DFT results

orthorhombic ordered Ni2Ge0.5Si0.5 (Pmmn, no. 59) (-0.8% uniaxial strain along [010]) was studied in MACE-MPA-0 (machine-learned potential), where its volume equals 11.4 Å³/atom.

tetragonal intermetallic MnFeNi6 (P4/mmm, no. 123) was studied in PET-OMat-S (machine-learned potential), where its volume equals 11.2 Å³/atom.

hexagonal MoSiC2 (P63mc, no. 186) (at 6 GPa) was studied in PET-OMat-S (machine-learned potential), where its volume equals 11.3 Å³/atom.

WZ InAs was studied in DFT (LDA), where its volume equals 27.5 Å³/atom. Experimentally, InAs (F-43m) has a volume of 27.79 Å³/atom (diffraction).

monoclinic CdCaSi2O6 (C2/c, no. 15) was studied in DFT-PBEsol, where its volume equals 12.2 Å³/atom.

Within PET-OMAD-S+D3(BJ) (machine-learned potential), GeSi5N8 (Pm) is found to have a volume of 10.6 Å³/atom.

trigonal Ga8Te2Se3S3 (P3m1, no. 156) was studied in r²SCAN+rVV10, where its volume equals 24.8 Å³/atom.

Within r²SCAN+D3(BJ), tetragonal SO2 (P41212, no. 92) is found to have a volume of 19.2 Å³/atom. When SO2 (Aea2) is measured, the volume is 18.45 Å³/atom (143 K, diffraction).

Within PET-MAD-S 1.6 (machine-learned potential), Ca2FeMoO6 (P21/c) (-1.5% biaxial strain in the (010) plane) is found to have a volume of 10.7 Å³/atom. In experiments on unstrained Ca2FeMoO6 (P21/c), the volume is 11.52 Å³/atom (diffraction).

Within SevenNet-l3i5 (machine-learned potential), Mg2CdZn2O5 (R3m) (R3m order with 10% unlike pairs) is found to have a volume of 13.2 Å³/atom.

rhombohedral ordered AlSb0.5P0.5 (R-3m, no. 166) was studied in MACE-MPA-0 (machine-learned potential), where its volume equals 19.5 Å³/atom.

Within DFT-PBE, wurtzite MgTe (P63mc) is found to have a volume of 35.1 Å³/atom. In the lab, MgTe (P63mc) shows a volume of 32.42 Å³/atom (diffraction).

orthorhombic NiCoGeSi (Pmc21, no. 26) (+0.75% uniaxial strain along [010]) was studied in PET-OMat-S (machine-learned potential), where its volume equals 12.7 Å³/atom.

Within MACE-MPA-0 (machine-learned potential), tetragonal Ti2Li4SiGeO10 (P-4m2, no. 115) is found to have a volume of 10.9 Å³/atom.

Hf3Ni2Si3 (Cmcm) was studied in DFT-PBE, where its volume equals 15.3 Å³/atom. When it is measured, the volume is 15.35 Å³/atom (diffraction).

orthorhombic indium gallium aluminum antimonide (InGa2Al2Sb5) (Imm2, no. 44) (at 6 GPa) was studied in PBE+D3(BJ), where its volume equals 27.5 Å³/atom.

Within AM05, tetragonal lead gallium niobium oxide (Pb2GaNbO6) (P4/mmm, no. 123) is found to have a volume of 12.5 Å³/atom.

orthorhombic lutetium yttrium aluminum oxide (LuYAl2O6) (Pmma, no. 51) (Pmma order with 33% unlike pairs) was studied in DFT-PBEsol, where its volume equals 10.0 Å³/atom.

Within revPBE, rhombohedral aluminum vanadium carbide (AlVC2) (R3m, no. 160) is found to have a volume of 12.1 Å³/atom.

MgZnO2 (R-3m) (+1% uniaxial strain along [1-100]) was studied in DFT-PBEsol, where its volume equals 9.6 Å³/atom.

Ir2GeSi (P21/m) was studied in DFT-PBEsol, where its volume equals 14.8 Å³/atom.

Within PET-OMAD-S (machine-learned potential), hexagonal molybdenum phosphide (MoP) (P63/mmc, no. 194) (started as P63mc) is found to have a volume of 14.1 Å³/atom. Experiment gives MoP (P-6m2) a volume of 14.35 Å³/atom (diffraction).

Within EAM (force field), cubic intermetallic Au2AgCu (Fm-3m, no. 225) is found to have a volume of 15.8 Å³/atom.

4H-Ag (P63/mmc) (started as P63/mmc) was studied in EAM (force field), where its volume equals 17.2 Å³/atom. In the lab, it shows a volume of 18.04 Å³/atom (diffraction).